Computed values

## O₅TiW (Pmn2₁), (100) surface plane, 3.8 Å thin film
GGA-PBEsol results
EA: 4.3 eV

## GeO₆Si₂ (C2)
MACE-MPA-0 (machine-learned potential) results
volume per atom: 14 A^3/atom

## HfN₂SZr (Cm)
r²SCAN results
hole eff. mass (directional harmonic avg.): 0.492 m_e

## InN₃ScY, (010) film, approximately 7 Å thick, indexed in the ordered unit cell, with Lu on the outermost Y sites
GGA-PBE results
EA: 2.9 eV

## BiKRb₂ (F4̄3m)
PBE+D3 results
remark: doubtful: the cell and its end members may not have kept one structure
enthalpy of mixing ΔH_mix from the Fm3̄m end members Rb₃Bi and K₃Bi: -8.562 meV/atom

## indium(II) telluride (P6₃/mmc), sheet, 1-layer
HSE06@PBE results
EA: 3.6 eV

## magnesium metastannate (R32), substitutional Ga on the Sn site (GaSn), x_Ga = 25%
GGA-PBEsol results
M_tot per cell: 0.998 μB
largest atomic spin magnetic moment: 0.173 μB

## As₂Se₃V₃ (P6̄2m)
r²SCAN results
remark: not the ground state
mean density of states in a window of roughly ±0.4 eV centred on E_F: 0.485 states/eV per atom
degree of spin polarisation around E_F: 62.30 %
largest atomic spin magnetic moment: 1.333 μB

## GeO₈SiSn₂ (I4̄)
GGA-PBE results
formation enthalpy: -1.8 eV per atom

## PbF2 (Fm-3m), (111) surface, 17.0 Å film
DFT-LDA results
ionisation energy: 6.7 eV

## beta-zirconium nitride iodide, sheet, 2 ML
r2SCAN+rVV10 results
ionisation energy: 5.4 eV

## LuCuAuIn (F-43m)
r²SCAN results
mean density of states in a window of roughly ±0.4 eV centred on E_F: 0.330 states/eV per atom

## sodium metaborate (P2₁/c)
GGA-PBEsol results
hole eff. mass (directional harmonic avg.): 2.886 m_e

## beta-quartz germanium oxide
GGA-PBEsol results
formation enthalpy: -1.5 eV per atom
experiment: GeO2 (phase not stated): formation enthalpy = -580 kJ/mol (298 K)

## Sr3As2O8 (R-3m), Sn substituting for As, 1 in 4
RPBE results
M_tot per cell: 1 μB
largest atomic spin magnetic moment: 0.269 μB

## orthorhombic silicon diphosphide (Pbam)
DFT-LDA results
effective mass of electrons: 0.31 m_e

## Bi3SbSeTe5 (P1)
PBE+D3(BJ) results
volume per atom: 33 A^3/atom

## B33 ZrNi (Cmcm), (001) surface, 12.2 Å film
GGA-PBE results
work function Φ: 3.9 eV

## IrRu₃ (Imm2), (100) surface plane, 5.4 Å thin film
GGA-PBEsol results
⟨d_NN⟩: 2.534 Å
film thickness (nucleus to nucleus): 3.843 Å
shortest interatomic contact: 2.514 Å

## NbReS₈W₂, sheet
DFT-LDA results
⟨d_NN⟩: 2.377 Å
thickness between the outermost atoms: 3.157 Å
a-axis lattice constant: 6.263 Å
cell length b: 10.85 Å
average distance between Re and its 6 nearest neighbours: 2.367 Å
average distance between Nb and its 6 nearest neighbours: 2.419 Å

## In2AlSb3 (I-4m2), (100) surface, 4.6 Å film
GGA-PBE results
specific surface energy: 0.3 J/m^2

## lithium gallium oxide (Pna2₁), (100) surface plane, 13.5 Å thin film
PW91 results
theoretical direct band gap: 2.068 eV
experiment: LiGaO2 (Pna21): optical gap = 5.6 eV (at an unstated temperature, on a sample made by ion exchange)

## β-Si3N4 (P63/m), (0001) surface, 7.3 Å film
PBE+D3 results
specific surface energy: 3.0 J/m^2
experiment: Si3N4 (phase not stated): mean surface energy = 1.8 J/m² (clean powder)

## hcp yttrium (P6₃/mmc), (112̄0) surface plane, 7.2 Å thin film
rev-vdW-DF2 results
mean density of states in a window of roughly ±0.2 eV centred on E_F: 1.863 states/eV per atom

## Ge₂STe (Cm), (010) surface plane, 4.0 Å thin film
GGA-PBEsol results
ionisation energy: 4.8 eV

## NbO₄Ta (Cm), sheet, 2 ML
PBE+D3(BJ) results
mean density of states in a window of roughly ±0.2 eV centred on E_F: 0.516 states/eV per atom

## hcp gold, (101̄0) surface plane, 10.1 Å thin film
EAM (force field) results
specific surface energy: 1.3 J/m^2
experiment: Au (Fm-3m): mean surface energy = 1.37 J/m² (measurement temperature uncertain)

## GeSi (Imm2), (010) surface plane, 6.5 Å thick hydrogen-passivated film
HSE results
theoretical direct band gap: 1.813 eV

## LiNbO3-type lithium metatantalate, (112̄0) surface plane, 7.8 Å thin film
vdW-DF results
EA: 4.1 eV

## MoPt2-type Ni₂V
WC results
volume per atom: 11 A^3/atom
experiment: volume = 11.57 Å³/atom (diffraction)

## zinc silicon nitride (P3m1), substitutional In on the Zn site (InZn), 1-in-9 replacement
DFT-LDA results
substitution energy: 2.1 eV

## ZrAs2 (Pnma)
GGA-PBE results
mean density of states in a window of roughly ±0.4 eV centred on E_F: 0.186 states/eV per atom